First-principles data

Crystal, Symmetry, Functional, Cell volume per atom [Å³/atom], experimental value
WZr₃O₈, P1, DFT (PBEsol), 11, -
Sn₂Ag₂Sr, I4/mmm, DFT-LDA, 24, volume 25.58 Å³/atom (diffraction)